First-principles data

According to r2SCAN, In2NSb (space group P3m1, no. 156) (remark: doubtful: it includes the strain energy of another functional's geometry) has a formation energy of 0.22 eV per atom. According to MACE-MPA-0 (machine-learned potential), Fe7Co (space group P2/m, no. 10) has a formation energy of -0.01 eV per atom. According to SevenNet-0 (machine-learned potential), Sn2Co (space group I4/mcm) has a formation energy of -0.10 eV per atom. At the LDA level, Lu2GaBiO6 (space group P-6m2, no. 187) shows a formation energy of -2.75 eV per atom. At the PBE level, YNbO4 (space group P21, no. 4) (remark: doubtful: it includes the strain energy of another functional's geometry) shows a formation energy of -3.06 eV per atom. At the vdW-DF level, SrZrPd2As2 (space group R3m, no. 160) (remark: doubtful: it includes the strain energy of another functional's geometry) shows a formation energy of -0.78 eV per atom. At the r2SCAN level, NbMo3N4 (space group C2/m, no. 12) shows a formation energy of -0.66 eV per atom. At the r2SCAN level, α-quartz SiO2 (space group P3221) shows a formation energy of -3.02 eV per atom. When it is measured, the formation enthalpy is -910.7 kJ/mol (alpha quartz, single crystal, 298.15 K). At the MACE-MPA-0 (machine-learned potential) level, MgSiAs2 (space group Pna21, no. 33) shows a formation energy of -0.31 eV per atom. According to SCAN, CoNi5Cu2Al8 (space group Cmmm, no. 65) (remark: doubtful: it includes the strain energy of another functional's geometry) has a formation energy of -0.66 eV per atom. According to MACE-MPA-0+D3(BJ) (machine-learned potential), TaNbSb2 (space group Imm2, no. 44) has a formation energy of -0.06 eV per atom. At the PET-OMat-S+D3(BJ) (machine-learned potential) level, In5P4As (space group Imm2, no. 44) shows a formation energy of -0.18 eV per atom. At the PBE level, GaAlO3 (space group R32, no. 155) (remark: doubtful: it includes the strain energy of another functional's geometry) shows a formation energy of -2.35 eV per atom. At the PET-OMat-S (machine-learned potential) level, SnSi11 (space group P-4m2) shows a formation energy of 0.05 eV per atom. According to r2SCAN, Ag3In3BiSb (space group Pm) has a formation energy of 0.05 eV per atom. At the PBEsol level, HgZrTa2O8 (space group Cm) (remark: doubtful: it includes the strain energy of another functional's geometry) shows a formation energy of -2.54 eV per atom. According to PET-OMat-S (machine-learned potential), GeInSbSe4 (space group I-4m2, no. 119) has a formation energy of -0.23 eV per atom. According to PBE, Pb6S5Te (space group P3m1, no. 156) (remark: doubtful: it includes the strain energy of another functional's geometry) has a formation energy of -0.42 eV per atom. At the PBEsol level, HfNbVWO8 (space group Pmmm, no. 47) shows a formation energy of -2.53 eV per atom. At the PBE level, Sr2HfZrO6 (space group I4/m, no. 87) (remark: doubtful: it includes the strain energy of another functional's geometry) shows a formation energy of -3.33 eV per atom. According to PBE, LuFe4C4 (space group P42/n, no. 86) has a formation energy of 0.03 eV per atom. At the PBEsol level, NiSi (space group Fm-3m, no. 225) shows a formation energy of -0.04 eV per atom. In the lab, NiSi (Pnma) shows a formation enthalpy of -86.3 kJ/mol. According to PBE, NbMoCo6 (space group P-6m2, no. 187) has a formation energy of -0.13 eV per atom. According to LAK, Mg5Se2Te3 (space group I-4m2) has a formation energy of -1.13 eV per atom.